Calculated properties

With PBE, we obtain for a sheet of 3R-TaS2 (R3m) (2 layers) a vacuum work function of 6.04 eV. In experiments on TaS2 (P63/mmc), the work function is 5.6 eV. With r2SCAN, we obtain for the (001) facet of VTi₂N₃ (I4/mmm) (film 12.5 angstroms in thickness) a vacuum work function of 3.03 eV. Calculations on the (112̄0) facet of Sn₂AgPd₂ (P3m1) (film 4.4 angstroms in thickness) with PBEsol yield a vacuum work function of 4.63 eV. Calculations on the (010) surface of Ni2GeSi (Pmc21) (17.2 Å film) with PBE yield a vacuum work function of 4.36 eV. With PBEsol, we obtain for the (112̄0) facet of R8 tin (H-passivated thin film, t = 18.3 Å) a vacuum work function of 4.38 eV. Calculations on the (010) facet of Cu₃AgCo (Imm2) (film 3.6 angstroms in thickness) with PBEsol yield a vacuum work function of 4.70 eV. With LDA, we obtain for the (112̄0) facet of SnAgAu₂ (P6̄m2) (film 4.2 angstroms in thickness) a vacuum work function of 4.61 eV. With PBEsol, we obtain for a film, in (101) orientation, of silver(II) oxide (around 8 angstroms thick, outermost oxygen swapped out for selenium) a vacuum work function of 5.20 eV. Calculations on a 2D sheet of ordered Zr₀.₅Ti₀.₅Se₂ (P2/m) (1-layer slab) with LDA yield a vacuum work function of 5.54 eV. With PBEsol, we obtain for the (110) facet of Heusler AlRu₂Ti (film 4.3 angstroms in thickness) a vacuum work function of 4.70 eV. Calculations on the (001) surface of Ir2Co3 (Immm) (19.4 Å film) with BLYP yield a vacuum work function of 4.01 eV. Calculations on the (110) facet of NiFeMn (I4mm) (film 6.9 angstroms in thickness) with PBEsol (remark: doubtful: the cells may be in different spin or electronic states, so their differences needn't come from the stated change) yield a vacuum work function of 4.52 eV.